Within DFT (PBEsol), CaCuIn2 (Cmcm) is found to have a cell volume per atom of 21.5 Å³ per atom. Measurements on CaCuIn2 (Cmcm) find a volume of 22.09 Å³/atom (diffraction). Within r2SCAN meta-GGA, Y2Pd3Sn5 (Cmc2_1) is found to have a heat of formation of -0.69 eV atom⁻¹.